First-principles data

compound	symmetry	case	method	remark	result	measured
AlBAs2	P3m1	-	PW91	-	cell volume per atom 18.6 A^3/atom	-
rhombohedral MgZnO2	#166	-1.5% biaxial strain in the (0001) plane	DFT (PBE)	-	E_strained − E_unstrained 5.346 meV per atom; average in-plane stress (tensile positive) -5.345 GPa	-
hexagonal Zr6FeTe2	#189	-	vdW-DF-C09	-	DOS near E_F (about ±0.2 eV) 0.834 states/eV per atom	-
orthorhombic Hg4SSe2Te	#38	-	PET-OMAD-S (machine-learned potential)	without LO-TO splitting	maximum zone-center phonon frequency (no LO-TO splitting) 232 cm^-1	-
IrCo2	P-3m1	-2.4% uniaxial strain along [0001]	DFT-LDA	not the ground state	DOS near E_F (about ±0.2 eV) 1.403 states/eV per atom; Fermi-surface average of v_F 3.202 10⁵ m/s; spin polarisation near the Fermi level -12.10 %; largest local spin magnetic moment μ_spin 1.277 μB; E_strained − E_unstrained 11.08 meV per atom; σ (uniaxial, tension positive) -12.70 GPa	-
hexagonal osmium	#194	+2.25% biaxial strain in the (0001) plane, other dimensions held	r2SCAN meta-GGA	without LO-TO splitting	maximum zone-center phonon frequency (no LO-TO splitting) 208 cm^-1	-
orthorhombic ZrTaGe2	#47	on the lattice of ZrTaSi2	PET-OMAD-S (machine-learned potential)	-	Hill shear modulus 47.05 GPa; Hill-averaged Young's modulus 130.3 GPa; Hill-averaged Poisson ratio 0.385; longitudinal sound speed in the polycrystalline material 4.880 km s⁻¹; transverse wave speed c_T in a polycrystalline solid 2.113 km s⁻¹; Debye characteristic temperature from elastic data 279.4 K	-
Pb3GaPO7	P63mc	-	PBE0@PBE	-	calculated lowest direct bandgap 4.454 eV	-
Re3B	Cmcm	-	DFT (PBEsol)	-	DOS near E_F (about ±0.2 eV) 0.555 states/eV per atom	-
In3AlP4	Amm2	-	HSE06+D3(BJ)	-	calculated bandgap 1.78 eV	In3AlP4 (alloy, P63mc): band gap = 2.05 eV (nanostructure, 300 K, cathodoluminescence)
VRuSi	P31m	-	PET-OMat-S (machine-learned potential)	doubtful	Hill shear modulus 81.10 GPa; Hill-averaged Young's modulus 215.0 GPa; Hill-averaged Poisson ratio 0.325; longitudinal sound speed in the polycrystalline material 6.556 km s⁻¹; transverse wave speed c_T in a polycrystalline solid 3.336 km s⁻¹; Debye characteristic temperature from elastic data 465.4 K	-
antimony trisulfide	-	two-dimensional crystal, -0.5% biaxial strain in its plane	SCAN	-	CBM depth below vacuum 5.02 eV	-
tetragonal Hf2Si2PI	#99	+1% uniaxial strain along [001]	SevenNet-0 (machine-learned potential)	doubtful: it relaxed to a cell whose proportions differ from the given one's by over 8%	E_strained − E_unstrained 0.141 meV per atom; σ (uniaxial, tension positive) 0.212 GPa	-
rhombohedral Pb5C4Ge	#160	at 1.5 GPa	DFT (PBEsol)	-	DOS near E_F (about ±0.2 eV) 0.192 states/eV per atom	-
orthorhombic TiV2NbO8	#35	-3% uniaxial strain along [001]	DFT (PBE)	-	magnetic moment 0.25 μB per atom	-
FeSi-type cobalt monogermanide	-	-	SevenNet-0 (machine-learned potential)	without LO-TO splitting	maximum zone-center phonon frequency (no LO-TO splitting) 273 cm^-1	-
orthorhombic TiWAl2Co2	#20	-	EAM (force field)	-	cell volume per atom 14.7 A^3/atom	-
triclinic Ba2Mn2VF12	#2	-	PBE+U	-	cell parameter a 5.659 Å; b 6.973 Å; lattice parameter c 7.756 Å	-
Pb3SSe2	P-3m1	-	DFT-LDA	-	elastic constant C33 67.77 GPa; elastic constant C44 28.81 GPa; Hill-averaged Poisson ratio 0.383; longitudinal sound speed in the polycrystalline material 2.901 km s⁻¹; transverse wave speed c_T in a polycrystalline solid 1.263 km s⁻¹; Debye characteristic temperature from elastic data 147.2 K	-
gallium selenide	-	two-dimensional crystal	PBE+D3	-	CBM depth below vacuum 3.92 eV	-
rhombohedral boron subarsenide	#166	-	DFT (PBEsol)	without LO-TO splitting	maximum zone-center phonon frequency (no LO-TO splitting) 1018 cm^-1	-
trigonal In3N2As	#156	-	SevenNet-l3i5 (machine-learned potential)	-	cell volume per atom 19.7 A^3/atom	-
TiCoAl2	Fm-3m	-	EAM (force field)	without LO-TO splitting	maximum zone-center phonon frequency (no LO-TO splitting) 251 cm^-1	-
Ga2NP	P-6m2	-	r2SCAN meta-GGA	doubtful	DOS near E_F (about ±0.2 eV) 0.038 states/eV per atom	-